First-principles data

crystal	space group	case	theory	remark	result	experiment
SrBiPO$_{6}$	P312	-	r2SCAN meta-GGA	-	G$_{H}$ 50.28 GPa; Hill-averaged Young's modulus 130.8 GPa; c$_{11}$ 245.3 GPa; c$_{12}$ 126.2 GPa; c$_{13}$ 53.26 GPa	-
NbW$_{4}$Mo$_{5}$	P4/mmm	-	DFT (PBEsol)	-	G$_{H}$ 139.4 GPa; Hill-averaged Young's modulus 360.3 GPa; c$_{11}$ 518.0 GPa; c$_{12}$ 167.6 GPa; c$_{13}$ 179.1 GPa; c$_{33}$ 513.8 GPa	-
RhNiSi3Ge	P2/m	-	PET-OMat-S (machine-learned potential)	-	G$_{H}$ 27.22 GPa; Hill-averaged Young's modulus 76.76 GPa; frequency of the highest optical mode at Γ in the computed cell 347.7 1/cm; ΔE vs. Pm order 12.55 meV atom⁻¹; Poisson's ratio (Hill) 0.410; longitudinal wave velocity of the polycrystalline aggregate 5.497 km s⁻¹	-
BaSrGe$_{2}$Se$_{4}$	P2/m	cell parameters taken from BaSrSn$_{2}$Se$_{4}$	PET-MAD-S 1.6 (machine-learned potential)	-	G$_{H}$ 24.74 GPa; Hill-averaged Young's modulus 60.31 GPa; Poisson's ratio (Hill) 0.218; longitudinal wave velocity of the polycrystalline aggregate 3.855 km s⁻¹; transverse acoustic velocity v$_{T}$ in polycrystalline form 2.313 km s⁻¹; Debye temperature (elastic) 243.1 K	-
MgPbSn$_{2}$Te$_{4}$	Imma	Imma configuration, 62% heteroatomic pairs	PET-OMAD-S (machine-learned potential)	-	G$_{H}$ 22.77 GPa; Hill-averaged Young's modulus 58.01 GPa; frequency of the highest optical mode at Γ in the computed cell 167.7 1/cm; ΔE vs. P2/m order 1.898 meV atom⁻¹; Poisson's ratio (Hill) 0.274; longitudinal wave velocity of the polycrystalline aggregate 3.313 km s⁻¹	-
MnCr$_{5}$	Cmmm	-	SevenNet-l3i5 (machine-learned potential)	-	G$_{H}$ 77.15 GPa; Hill-averaged Young's modulus 207.3 GPa; Poisson's ratio (Hill) 0.343; longitudinal wave velocity of the polycrystalline aggregate 6.513 km s⁻¹; transverse acoustic velocity v$_{T}$ in polycrystalline form 3.182 km s⁻¹; Debye temperature (elastic) 472.3 K	-
Zr4Co4AlIn	C2/m	-	MACE-MPA-0 (machine-learned potential)	-	G$_{H}$ 37.02 GPa; Hill-averaged Young's modulus 101.6 GPa; Poisson's ratio (Hill) 0.372; longitudinal wave velocity of the polycrystalline aggregate 4.947 km s⁻¹; transverse acoustic velocity v$_{T}$ in polycrystalline form 2.236 km s⁻¹; Debye temperature (elastic) 294.0 K	-
HfSTe	F$\bar{4}$3m	-	PET-OMat-S (machine-learned potential)	-	G$_{H}$ 17.88 GPa; Hill-averaged Young's modulus 46.03 GPa; c$_{11}$ 54.15 GPa; c$_{12}$ 27.04 GPa; c$_{44}$ 21.52 GPa; Poisson's ratio (Hill) 0.287	-
MnNi$_{5}$Al$_{4}$	P4/mmm	-	MACE-MPA-0 (machine-learned potential)	-	G$_{H}$ 62.84 GPa; Hill-averaged Young's modulus 166.8 GPa; c$_{11}$ 193.2 GPa; c$_{12}$ 150.3 GPa; c$_{13}$ 141.6 GPa; c$_{33}$ 196.4 GPa	-
rock-salt InAs	Fm-3m	at 1 GPa	MACE-MPA-0 (machine-learned potential)	-	G$_{H}$ 28.60 GPa; Hill-averaged Young's modulus 75.58 GPa; c$_{11}$ 136.4 GPa; c$_{12}$ 37.57 GPa; c$_{44}$ 19.50 GPa; Poisson's ratio (Hill) 0.321	InAs (F-43m) at ambient pressure: shear modulus 28 GPa, Young's modulus 74 GPa, Poisson's ratio 0.282 (isotropic average of measured elastic constants)
C$_{6}$H$_{28}$N$_{6}$S$_{6}$Pb$_{2}$	P$\bar{1}$	-	DFT (PBEsol)	-	G$_{H}$ 5.63 GPa; Hill-averaged Young's modulus 14.71 GPa; Poisson's ratio (Hill) 0.307; longitudinal wave velocity of the polycrystalline aggregate 2.873 km s⁻¹; transverse acoustic velocity v$_{T}$ in polycrystalline form 1.516 km s⁻¹	-
Cs2NiH5	P4/mmm	-	HSE06 hybrid DFT	-	G$_{H}$ 13.58 GPa; Hill-averaged Young's modulus 33.12 GPa; c$_{11}$ 44.38 GPa; c$_{12}$ 1.93 GPa; c$_{13}$ 9.73 GPa; c$_{33}$ 47.02 GPa	-
Au3AgIn2	P3m1	-	PET-OMat-S (machine-learned potential)	-	G$_{H}$ 14.59 GPa; Hill-averaged Young's modulus 41.20 GPa; c$_{11}$ 77.14 GPa; c$_{12}$ 69.10 GPa; c$_{13}$ 77.23 GPa; c$_{33}$ 145.8 GPa	-
Li$_{3}$CuI$_{4}$	Amm2	-	PET-OMat-S (machine-learned potential)	-	G$_{H}$ 6.23 GPa; Hill-averaged Young's modulus 16.82 GPa; Poisson's ratio (Hill) 0.351; longitudinal wave velocity of the polycrystalline aggregate 2.637 km s⁻¹; transverse acoustic velocity v$_{T}$ in polycrystalline form 1.265 km s⁻¹; Debye temperature (elastic) 134.0 K	-
YFe$_{2}$CoC	P4/mmm	-	DFT (PBEsol)	doubtful: the cell is unstable against strain in DFT	G$_{H}$ 90.53 GPa; Hill-averaged Young's modulus 234.7 GPa; c$_{11}$ 371.1 GPa; c$_{12}$ 130.2 GPa; c$_{13}$ 111.5 GPa; c$_{33}$ 291.8 GPa	-
chalcopyrite BeGeN$_{2}$	-	-	MACE-MPA-0 (machine-learned potential)	-	G$_{H}$ 143.9 GPa; Hill-averaged Young's modulus 347.6 GPa; c$_{11}$ 313.3 GPa; c$_{12}$ 138.1 GPa; c$_{13}$ 141.1 GPa; c$_{33}$ 313.5 GPa	-
CoRuNiSi6	P3m1	-	MACE-MPA-0 (machine-learned potential)	-	G$_{H}$ 33.62 GPa; Hill-averaged Young's modulus 94.55 GPa; c$_{11}$ 210.2 GPa; c$_{12}$ 138.3 GPa; c$_{13}$ 142.0 GPa; c$_{33}$ 251.6 GPa	-
Co5Ni3	I-4m2	-	EAM (force field)	-	G$_{H}$ 70.24 GPa; Hill-averaged Young's modulus 186.3 GPa; c$_{11}$ 226.7 GPa; c$_{12}$ 154.6 GPa; c$_{13}$ 154.7 GPa; c$_{33}$ 227.0 GPa	-
FeVO4	C2/m	-	DFT (PBEsol)	not the ground state; doubtful	G$_{H}$ 54.53 GPa; Hill-averaged Young's modulus 142.9 GPa; Poisson's ratio (Hill) 0.310; longitudinal wave velocity of the polycrystalline aggregate 6.832 km s⁻¹; transverse acoustic velocity v$_{T}$ in polycrystalline form 3.582 km s⁻¹; Debye temperature (elastic) 534.4 K	-
Sc2PSb	P63/mmc	-	PET-OMat-S (machine-learned potential)	-	G$_{H}$ 42.03 GPa; Hill-averaged Young's modulus 106.8 GPa; c$_{11}$ 109.8 GPa; c$_{12}$ 46.78 GPa; c$_{13}$ 64.67 GPa; c$_{33}$ 137.9 GPa	-
Ni$_{9}$ZnGa$_{2}$	P4/mmm	-	PET-OMat-S (machine-learned potential)	-	G$_{H}$ 70.52 GPa; Hill-averaged Young's modulus 186.7 GPa; c$_{11}$ 227.5 GPa; c$_{12}$ 151.2 GPa; c$_{13}$ 152.0 GPa; c$_{33}$ 227.1 GPa	-
NaLi2AcBi2	P-3m1	-	DFT (PBEsol)	-	G$_{H}$ 28.08 GPa; Hill-averaged Young's modulus 66.92 GPa; c$_{11}$ 77.64 GPa; c$_{12}$ 15.10 GPa; c$_{13}$ 18.88 GPa	-
Ta$_{3}$Os	Pm$\bar{3}$n	-	PET-OMat-S (machine-learned potential)	-	G$_{H}$ 94.19 GPa; Hill-averaged Young's modulus 250.2 GPa; c$_{11}$ 408.2 GPa; c$_{12}$ 160.7 GPa; c$_{44}$ 78.38 GPa; Poisson's ratio (Hill) 0.329	-
Ga$_{5}$AsSb$_{4}$	I$\bar{4}$	-	SevenNet-0+D3(BJ) (machine-learned potential)	-	G$_{H}$ 17.06 GPa; Hill-averaged Young's modulus 45.92 GPa; c$_{11}$ 68.96 GPa; c$_{12}$ 37.65 GPa; c$_{13}$ 41.24 GPa; c$_{33}$ 67.97 GPa	-
NbNi$_{7}$	P$\bar{6}$m2	-	SevenNet-l3i5 (machine-learned potential)	-	G$_{H}$ 62.57 GPa; Hill-averaged Young's modulus 170.7 GPa; c$_{11}$ 291.5 GPa; c$_{12}$ 178.4 GPa; c$_{13}$ 152.4 GPa; c$_{33}$ 340.7 GPa	-
Pb3Cl4Br2	P-3m1	-	r2SCAN meta-GGA	-	G$_{H}$ 10.32 GPa; Hill-averaged Young's modulus 28.28 GPa; c$_{11}$ 52.63 GPa; c$_{12}$ 28.72 GPa; c$_{13}$ 33.15 GPa	-
tetragonal DyCu₂Ga₂	I4/mmm, #139	-	PET-OMat-S (machine-learned potential)	-	G$_{H}$ 26.58 GPa; Hill-averaged Young's modulus 72.69 GPa; c$_{11}$ 128.4 GPa; c$_{12}$ 64.42 GPa; c$_{13}$ 80.34 GPa; c$_{33}$ 115.2 GPa	-
As2S2Se	R-3m	-	rev-vdW-DF2	-	G$_{H}$ 27.91 GPa; Hill-averaged Young's modulus 68.48 GPa; c$_{11}$ 117.0 GPa; c$_{12}$ 33.37 GPa; c$_{13}$ 21.10 GPa	-
Cd$_{2}$HgZn$_{2}$Te$_{5}$	I$\bar{4}$m2	cell parameters taken from Mg$_{2}$HgZn$_{2}$Te$_{5}$	DFT (PBEsol)	-	G$_{H}$ 16.94 GPa; Hill-averaged Young's modulus 45.38 GPa; c$_{11}$ 74.03 GPa; c$_{12}$ 26.43 GPa; c$_{13}$ 40.03 GPa	-
TiTa$_{2}$W$_{8}$	C2/m	-	PET-MAD-S 1.6 (machine-learned potential)	-	G$_{H}$ 97.89 GPa; Hill-averaged Young's modulus 253.7 GPa; Poisson's ratio (Hill) 0.296; longitudinal wave velocity of the polycrystalline aggregate 4.402 km s⁻¹; transverse acoustic velocity v$_{T}$ in polycrystalline form 2.370 km s⁻¹; Debye temperature (elastic) 310.8 K	-
RbPH	P1	-	DFT (PBEsol)	-	G$_{H}$ 3.62 GPa; Hill-averaged Young's modulus 9.76 GPa; Poisson's ratio (Hill) 0.349; longitudinal wave velocity of the polycrystalline aggregate 2.568 km s⁻¹; transverse acoustic velocity v$_{T}$ in polycrystalline form 1.236 km s⁻¹	-
NiCu4	P42/m	-	MACE-MPA-0 (machine-learned potential)	-	G$_{H}$ 53.44 GPa; Hill-averaged Young's modulus 142.2 GPa; c$_{11}$ 196.6 GPa; c$_{12}$ 99.55 GPa; c$_{13}$ 123.2 GPa; c$_{33}$ 171.0 GPa	-